C10H4F2O2S (space group Pnma, No. 62), at 3 GPa by rVV10 -> V/N 9.7 Å^3/atom [experiment: C10H4F2O2S (Pnma) at ambient pressure: volume = 11.22 Å³/atom (120 K, diffraction)]
AgAuCl4 (space group C2/m, No. 12), ε_[001] = +3%, uniaxial by PET-OMAD-S+D3(BJ) (machine-learned potential) -> V/N 24.0 Å^3/atom [experiment: unstrained AgAuCl4 (C2/c): volume = 24.88 Å³/atom (diffraction)]
SrTiV2O8 (space group P-3m1, No. 164), input structure in space group P-3m1 by r²SCAN -> V/N 14.6 Å^3/atom
Sb3AlN2As2 (space group P3m1, No. 156) by HSE06 -> V/N 23.6 Å^3/atom
FeB-type TiSi (space group Pnma) by PET-OMAD-S (machine-learned potential) -> V/N 14.5 Å^3/atom
Sc4RhAu2Ga (space group R-3m) by r2SCAN+rVV10 -> V/N 18.4 Å^3/atom
PtZr3S6Se2 (space group R-3m, No. 166) by vdW-DF2 -> V/N 25.2 Å^3/atom
PuSb (space group P4/mmm) by PBEsol -> V/N 25.0 Å^3/atom [experiment: PuSb (Fm-3m): volume = 30.15 Å³/atom (diffraction)]
C6H18AlCl3N2 (space group Pnma), +1% uniaxial strain along [100] by rVV10 -> V/N 9.8 Å^3/atom [experiment: unstrained C6H18AlCl3N2 (Pnma): volume = 10.38 Å³/atom (203 K, diffraction)]
Ba6SiGeO2 (space group P4/mmm, No. 123) by LDA -> V/N 28.8 Å^3/atom
Fe4MnPdPt4Ni2 (space group P4mm, No. 99) by PET-OMat-S (machine-learned potential) -> V/N 13.5 Å^3/atom
LaYO2Te (space group I4mm, No. 107) by r2SCAN+rVV10 -> V/N 20.5 Å^3/atom